Computed values

Compound & Space group & Case & Theory & Result & observed \\
\hline
FeCoAl & I4mm & - & GGA-PBEsol & C12 109.5 GPa; C13 158.3 GPa; C33 236.0 GPa; C44 151.9 GPa; largest atomic spin magnetic moment 2.054 μB; magnetocrystalline anisotropy K per atom (K > 0 for an easy axis) 0.098 meV/atom & - \\
mercury zinc selenide (HgZn$_3$Se$_4$) & I$\bar{4}$2m & - & PET-MAD-S 1.6 (machine-learned potential) & lowest ω$_{opt}$(Γ) (< 0 if imaginary) 43.91 1/cm & - \\
MnNi6Ga & P4/mmm & -1.6% uniaxial strain along [001] & GGA-PBEsol & magnetic moment 0.63 μB/atom & - \\
K2MgPbI6 & Fm-3m & - & PET-OMAD-S (machine-learned potential) & lowest ω$_{opt}$(Γ) (< 0 if imaginary) -43.26 1/cm & - \\
Si1 Sn1 & P6$_3$mc & - & WC & lowest ω$_{opt}$(Γ) (< 0 if imaginary) 43.26 1/cm & - \\
Y5O & R-3m & - & r²SCAN & formation energy per atom -0.97 eV/atom & - \\
rubidium copper chromium chloride (Rb$_2$CuCrCl$_6$) & P$\bar{3}$m1 & spins parallel & LDA & largest atomic spin magnetic moment 2.535 μB & - \\
zirconium cobalt germanide (Zr$_3$Co$_4$Ge$_4$) & Immm & - & GGA-PBEsol & electronic density of states near the Fermi level (within about 0.4 eV) 0.734 states/eV per atom & - \\
Ge4 S1 Se2 Sn1 Te2 & C2/m & - & SevenNet-0 (machine-learned potential) & formation energy per atom -0.18 eV/atom & - \\
tetra-auricupride (AuCu) & - & +1.6% uniaxial strain along [110] & GGA-PBEsol & mean atomic volume 14.2 Å³ per atom & unstrained AuCu (P4/mmm): volume 14.39 Å³/atom (diffraction) \\
TiSiGe & Fdd2 & +3% uniaxial strain along [100] & LDA & mean atomic volume 14.6 Å³ per atom & - \\
As4 N6 O1 & Pnnm & - & GGA-PBEsol & lowest ω$_{opt}$(Γ) (< 0 if imaginary) -89.28 1/cm; ⟨ε$_∞$⟩ 4.641; directionally averaged long-wavelength refractive index 2.154 & - \\